{"compound": "Rb2MgFeH6", "space_group": "P-3m1", "system": "(11-20) surface, 6.0 Å film", "method": "v2-sregTM", "calculated lowest direct band-gap energy E_dir [eV]": 0.951}
{"compound": "La3NTeSe", "space_group": "P21/m", "system": "(110) surface, 3.8 Å film", "method": "DFT-HSE06", "remark": "doubtful: the gap is so narrow that the bands may be crossed or inverted", "calculated lowest direct band-gap energy E_dir [eV]": 0.213}
{"compound": "magnesium yttrium fluoride MgY₂F₈", "space_group": "C2/m", "system": "(001)-oriented surface, 4.3 Å film", "method": "DFT-HSE06", "calculated lowest direct band-gap energy E_dir [eV]": 9.397}
{"compound": "ordered Cd₀.₅Zn₀.₅S (010)", "space_group": "Pmc2₁", "system": "13.8 Å film", "method": "GW (G0W0@PBEsol)", "calculated lowest direct band-gap energy E_dir [eV]": 3.032}
{"compound": "MgCdS2", "space_group": "Pmmn", "system": "(010) surface, 15.9 Å film", "method": "WC", "calculated lowest direct band-gap energy E_dir [eV]": 1.359}
{"compound": "Pb3Sn2SeTe4", "space_group": "I4/mmm", "method": "DFT-HSE06", "calculated lowest direct band-gap energy E_dir [eV]": 0.368}
{"compound": "Zn₂NBr (100)", "space_group": "Pna2₁", "system": "9.3 Å film", "method": "DFT-HSE06", "calculated lowest direct band-gap energy E_dir [eV]": 2.871, "experimental value": "bulk Zn2NBr (Pna21): band gap 3.28 eV"}
{"compound": "scandium indium sulfide ScInS₂", "system": "thin film exposing the (11-20) face, about 7 Å thick (on the ordered crystal's own axes), with Te for the outermost S", "method": "DFT-HSE06", "calculated lowest direct band-gap energy E_dir [eV]": 1.456}
{"compound": "potassium aluminum niobium oxide KAl₂NbO₆", "space_group": "C2/c", "method": "DFT-PBEsol", "calculated lowest direct band-gap energy E_dir [eV]": 4.179}
{"compound": "calcium thallium iodide CaTl₂I₄", "space_group": "C2/m", "system": "(100)-oriented surface, 19.6 Å film", "method": "DFT-PBEsol", "remark": "doubtful: the cells may differ in a second way, such as a distortion that only some of them made, so their differences needn't come from the stated change", "calculated lowest direct band-gap energy E_dir [eV]": 2.689}
{"compound": "lithium tantalum oxide Li₃TaO₄", "space_group": "C2/m", "system": "(010)-oriented surface, 4.6 Å film", "method": "HISS+SOC", "calculated lowest direct band-gap energy E_dir [eV]": 3.272, "experimental value": "bulk Li3TaO4 (alloy, Fm-3m): smallest direct gap 4.95 eV (diffuse reflectance)"}
{"compound": "Po₂Bi₂S", "space_group": "R-3m", "method": "HSE06+D3", "calculated lowest direct band-gap energy E_dir [eV]": 0.232}